* orthorhombic silicon diselenide, copper-on-silicon substitution (Cu_Si), 1 in 12: r²SCAN+D3(BJ) lattice constant a 5.931 Å, lattice constant b 9.465 Å, lattice constant c 5.906 Å, mean distance from the doped site to its 4 nearest neighbours 2.323 Å, change in volume per atom -1.447 %
* Li2BeSiSe4 in I-4, no. 82, zinc-on-lithium substitution (Zn_Li) (site 1 of 2), 25% Zn: DFT (r2SCAN) lattice constant a 5.676 Å, lattice constant c 10.54 Å, mean distance from the doped site to its 4 nearest neighbours 2.487 Å, change in volume per atom 0.847 %
* AgCrTeF2 in P2/m, no. 10: DFT (PBEsol) lattice constant a 3.906 Å, lattice constant b 5.723 Å, lattice constant c 3.908 Å
* IrPt3Sb8 in R-3, no. 148, bismuth-on-antimony substitution (Bi_Sb) (next to 3 Pt and 1 Sb), 6.25% Bi: DFT (r2SCAN) lattice constant a 9.204 Å, lattice constant c 11.25 Å, mean distance from the doped site to its 4 nearest neighbours 2.783 Å, change in volume per atom 0.678 %
* SbSnPS6 in R3, no. 146, lead-on-antimony substitution (Pb_Sb), 1 in 4: DFT (r2SCAN) lattice constant a 6.279 Å, lattice constant c 17.32 Å, mean distance from the doped site to its 6 nearest neighbours 2.884 Å, change in volume per atom 0.465 %
* barium hexaboride in Pm-3m, no. 221: DFT (r2SCAN) lattice constant a 4.268 Å; vs experiment: a = 4.28 Å (CaB6 type, X-ray diffraction)
* germanium disulfide in Fdd2, no. 43: DFT (r2SCAN) lattice constant a 11.19 Å, lattice constant b 22.71 Å, lattice constant c 7.921 Å; vs experiment: a = 11.66, b = 22.34, c = 6.86 Å (diffraction, on the paper's own axes)
* Sr2Ga2Al in C2/m, no. 12, germanium-on-gallium substitution (Ge_Ga) (9-fold site), 1 in 12: DFT (r2SCAN) lattice constant a 11.49 Å, lattice constant b 4.656 Å, lattice constant c 11.40 Å, mean distance from the doped site to its 2 nearest neighbours 2.710 Å, change in volume per atom -0.587 %